First-principles data

Compound & Symmetry & Case & Functional & Remark & Result & measured \\
\hline
HfZrTi2O8 & C2/m & -1.5% uniaxial strain along [001] & GGA-PBE & - & calculated min. direct gap 2.169 eV & - \\
trigonal MoTaS₂Se₂ & P3m1 & - & PBE+D3(BJ) & - & density of states N(E) averaged over approximately E_F ± 0.2 eV 0.435 states/eV per atom & - \\
SiGe5N8 & Pm & +0.75% biaxial strain in the (001) plane & DFT-LDA & - & electron effective mass m* 0.31 m₀ & - \\
tetragonal In₆ScBN₈ & P4̄2m & - & GGA-PBEsol & - & electron effective mass m* 0.14 m₀ & - \\
tetragonal Ir₂Pd & I4/mmm & [001] axis strained uniaxially by -1.5% & GGA-PBE & without LO-TO splitting & ω_max(Γ) 191 cm⁻¹ & - \\
rock-salt hafnium(IV) carbide & Fm3̄m & applied [001]–[110] shear of +1.12% & PET-MAD-S 1.6 (machine-learned potential) & - & lowest optical-branch frequency at the BZ center (negative for an imaginary mode) 409.4 cm⁻¹ & - \\
orthorhombic ordered Cd₀.₅Zn₀.₅O & Pmc2₁ & ordered P1 structure with 67% unlike-atom pairs & r²SCAN & - & volume per atom 14 Å3/atom & - \\
GeC5 & P3m1 & - & DFT-LDA & - & electron effective mass m* 0.47 m₀ & - \\
SnGeSe2 & Cm & - & DFT-LDA & - & volume per atom 23 Å3/atom & - \\
rhombohedral ordered CoSi₀.₂₅Ge₀.₇₅ & R3 & biaxial ε_∥ = +2%, (0001) plane & GGA-PBEsol & - & volume per atom 12 Å3/atom & - \\
hexagonal manganese monotelluride & P6₃/mmc & -1.5% biaxial (0001) strain at constant perpendicular cell length & GGA-PBEsol & - & avg. Fermi velocity v_F 3.038 10⁵ m/s; largest on-site spin moment 3.461 μB; elastic strain energy 3.629 meV/atom; mean in-plane normal stress in the tension-positive convention -1.344 GPa & MnTe (P63/mmc): ordered moment 4.62 μB (for Mn, at 2 K, by neutron diffraction, on a single crystal) \\
monoclinic PbGeSb₂TeSe₄ & Cm & - & r²SCAN & - & theoretical density 5.926 g/cm3; avg. NN distance r_NN 2.668 Å; length of lattice vector a 13.37 Å; unit cell dimension b 5.963 Å; unit-cell edge length c 9.496 Å; β (conventional cell) 134.3 deg & - \\
MoFeCu2 & Pmmm & - & GGA-PBEsol & - & density of states N(E) averaged over approximately E_F ± 0.4 eV 0.780 states/eV per atom; largest on-site spin moment 1.899 μB & - \\
hexagonal YGa₂ & P6/mmm & uniaxially strained by +3% along [0001], zero transverse strain & GGA-PBEsol & - & lowest optical-branch frequency at the BZ center (negative for an imaginary mode) 20.06 cm⁻¹ & - \\
monoclinic ordered Ge₀.₂₅Sn₀.₇₅Se & Cm & at 2 gigapascals & rev-vdW-DF2 & - & theoretical density 6.095 g/cm3; avg. NN distance r_NN 2.814 Å; Se-site bond distance averaged over the first neighbor shell 2.883 Å & - \\
orthorhombic Ni₆GaBi & Pmm2 & +4.5% biaxial (010) strain at constant perpendicular cell length & GGA-PBE & - & elastic strain energy 48.69 meV/atom; mean in-plane normal stress in the tension-positive convention 12.32 GPa & - \\
monoclinic Ta₂S₅ & C2/m & - & r2SCANh & doubtful: the step to a band edge, which was taken from another method's bands, may not hold here & calculated E_g 0.5 eV & - \\
MgZn5O6 & R3 & - & MACE-MPA-0+D3(BJ) (machine-learned potential) & - & enthalpy of formation -1.8 eV/atom & - \\
In3AlN4 & Pm & - & PET-OMat-S (machine-learned potential) & - & bulk modulus B 133 GPa & - \\
tetragonal NiMnSb & I4̄m2 & - & GGA-PBEsol & not the ground state & enthalpy of formation -0.1 eV/atom & - \\
tetragonal SnBi & I4̄m2 & biaxial ε_∥ = +2.4%, (100) plane & GGA-PBE & - & density of states N(E) averaged over approximately E_F ± 0.2 eV 0.569 states/eV per atom; avg. Fermi velocity v_F 10.88 10⁵ m/s; mean in-plane normal stress in the tension-positive convention 0.804 GPa & - \\
LaB2 & P6/mmm & - & GGA-PBE & - & lowest optical-branch frequency at the BZ center (negative for an imaginary mode) 275.2 cm⁻¹ & - \\
monoclinic ordered Hf₀.₂₅Ti₀.₇₅O₂ & C2/m & uniaxially strained by +1.6% along [001], zero transverse strain & r2SCAN+D3(BJ) & - & calculated E_g 2.3 eV & - \\
orthorhombic ordered Sn₀.₅Ge₀.₅O & Cmc2₁ & - & HSE06@PBE & - & calculated min. direct gap 2.910 eV & - \\